Calculated properties

Crystal & Symmetry & Theory & Magnetic moment per atom [μB per atom] & measured \\
\hline
Nb2Fe3Rh & P63/mmc & r2SCAN & 0.0 & - \\
Co$_{4}$Si & P$\bar{1}$ & r2SCAN & 1.2 & - \\
Y2Co2Ga & Immm & r2SCAN & 0.5 & - \\
Ba$_{2}$O$_{5}$Ru & P4/mmm & r2SCAN & 0.0 & - \\
Tl3PuBr6 & P21/c & r2SCAN+U & 0.5 & - \\
CrCu$_{6}$Pd$_{12}$ & R$\bar{3}$ & r2SCAN & 0.0 & - \\
Cl$_{6}$LiPuSr & P$\bar{3}$1c & r2SCAN+U & 0.6 & - \\
H$_{8}$I$_{6}$N$_{2}$Re & P4/mnc & r2SCAN+rVV10 & 0.0 & - \\
B$_{2}$BaO$_{6}$Y & R$\bar{3}$ & r2SCAN & 0.1 & - \\
C4H18Cl4CoN8O4 & P21/c & r2SCAN+rVV10 & 0.0 & - \\
C$_{16}$H$_{10}$ClCuN$_{5}$O & P$\bar{1}$ & r2SCAN+rVV10 & 0.0 & - \\
CsCr(SO$_4$)$_2$ & P$\bar{3}$, No. 147 & r2SCAN+U & 0.2 & saturation moment per atom 0.25 μB (powder, 1.8 K, magnetisation against field) \\
Ba$_{2}$InS$_{5}$Ti & Cmc2$_{1}$ & r2SCAN+rVV10 & 0.0 & - \\
BeCrKO$_{3}$ & P2$_{1}$/m & r2SCAN+U & 0.0 & - \\
Y$_2$MnIr$_3$Ge$_4$ & P$\bar{4}$m2, No. 115 & r2SCAN & 0.0 & - \\
MnVF5 & Immm & r2SCAN+U & 0.0 & - \\
La3In2Ga2 & C2/m & r2SCAN & 0.1 & - \\
Cl$_{6}$LaNp & P$\bar{6}$ & r2SCAN+U & 0.5 & - \\
Br$_{6}$InLiU & P$\bar{3}$1c & r2SCAN+U & 0.2 & - \\
F$_{9}$MnPb$_{2}$Rb$_{3}$ & P$\bar{3}$m1 & r2SCAN+U & 0.3 & - \\
Ba2NiPo3O12 & R-3m & r2SCAN & 0.0 & - \\
BaCoGe & Cmme & r2SCAN+rVV10 & 0.0 & - \\
KPdPu$_{2}$Se$_{4}$ & Cmcm & r2SCAN+rVV10 & 1.2 & - \\
CsRuTeO6 & Imma & r2SCAN & 0.0 & - \\